Calculated properties

RbNaZn2P2 (rubidium sodium zinc phosphide) in P-3m1, no. 164 by GGA-PBEsol => bulk modulus 42 GPa
Na2H2ClF3 in Pm, no. 6, +4.5% biaxial strain in the (001) plane by r²SCAN => energy relative to the unstrained cell 6.759 meV/atom, mean in-plane stress, positive in tension 1.603 GPa
Mo2TiC3 (molybdenum titanium carbide) in I4/mmm, no. 139 by GGA-PBEsol => elastic constant C33 730.8 GPa, elastic constant C44 145.6 GPa, Poisson's ratio (Hill average) 0.248, longitudinal speed of sound in a polycrystal 8.806 km/s, transverse speed of sound in a polycrystal 5.098 km/s, elastic Debye temperature 780.7 K
Sr2CrNbO6 (strontium chromium niobium oxide) in C2/m, no. 12, at 6 GPa by TASK (remark: not the ground state) => calculated band gap 1.97 eV; vs observed: Sr2CrNbO6 (Fm-3m) at ambient pressure: band gap 2.36 eV (diffuse reflectance)
LiZnPO4 in I-4, no. 82 by r2SCAN+rVV10 => volume 11.6 Å³/atom; vs observed: LiZnPO4 (Cc): volume 12.02 Å³/atom (diffraction)
SrSi (strontium silicide) in R-3m, no. 166 by GGA-PBEsol => resistivity from phonons at 300 K (in the basal plane) 13.55 μΩ cm, resistivity from phonons at 300 K (along c) 127.1 μΩ cm, electron-phonon coupling constant λ 0.411, electrons' mean free path at 300 K 10.07 nm
BaCaIrAgN in Imma, no. 74, +0.5% biaxial strain in the (001) plane by HSE => lowest optical phonon at the zone centre (negative if imaginary) 18.37 cm⁻¹
Pt2CoAl3 in P4/mmm by PET-OMat-S (machine-learned potential) => energy of formation -0.82 eV/atom
GeH3Cl in Cmc2_1, no. 36, at 6 GPa by PET-OMat-S+D3(BJ) (machine-learned potential) => lowest optical phonon at the zone centre (negative if imaginary) 75.64 cm⁻¹
AlGeO3 in P-31m, no. 162 by GGA-PBEsol => energy of formation -2.37 eV/atom
C49 TiSi2 in Cmcm, no. 63, -2% biaxial strain in the (100) plane by GGA-PBEsol => lowest optical phonon at the zone centre (negative if imaginary) 194.2 cm⁻¹
CdAgScTe3 in P1 by MS0 => volume 34.1 Å³/atom
Cu2In in Fd-3m by r2SCAN+SOC => volume 14.6 Å³/atom
Sr2Zn2In2GaPb3 in C2, no. 5 by PET-OMat-S (machine-learned potential) (remark: without LO-TO splitting) => top optical phonon 185 cm-1
Tl3VSe4 in I-43m, +1.5% biaxial strain in the (111) plane by r²SCAN => lowest optical phonon at the zone centre (negative if imaginary) 29.42 cm⁻¹, mean electronic relative permittivity 8.017, long-wavelength refractive index (mean over directions) 2.831
Ta2WMo3 in Amm2 by r²SCAN => volume 16.4 Å³/atom
rock-salt TaC, +1.5% shear strain between [001] and [110] by r²SCAN (remark: doubtful) => electron-phonon coupling constant λ 0.982, electrons' mean free path at 300 K 3.612 nm; vs observed: unstrained TaC (Fm-3m): electron–phonon coupling constant 0.62
ZrTaV4 in F-43m by PET-OMat-S (machine-learned potential) => lowest optical phonon at the zone centre (negative if imaginary) 136.8 cm⁻¹
Bi2GeO5 in Cmc21, +1% biaxial strain in the (001) plane by r²SCAN (remark: without LO-TO splitting) => top optical phonon 854 cm-1
La5TiIn2N2 (lanthanum titanium indium nitride) in I4/mmm, no. 139 by HISS => calculated band gap 0.00 eV
RbCuS (rubidium copper sulfide) in I4/mmm, no. 139, started as I-4m2 by MS-PBEl => volume 34.8 Å³/atom
CsRbK2Br4 (cesium rubidium potassium bromide) in P2/m, no. 10 by HSE => calculated smallest direct gap 5.385 eV, hole mass (harmonic mean over directions) 1.647 m_e, shear modulus (Hill average) 6.74 GPa, Young's modulus (Hill average) 17.18 GPa, Poisson's ratio (Hill average) 0.275, longitudinal speed of sound in a polycrystal 2.653 km/s
NbTiGe in I4/mmm by SevenNet-l3i5 (machine-learned potential) => lowest optical phonon at the zone centre (negative if imaginary) 101.5 cm⁻¹
Sc5Al3N8 (scandium aluminum nitride) in Pmmm, no. 47 by GW (G₀W₀@HSE06) => calculated smallest direct gap 1.680 eV